Simulation summary

Crystal; Theory; Atomic volume [Å³/atom]; expt.
D0a TaNi₃; DFT (r2SCAN); 12; volume 12.22 Å³/atom (diffraction)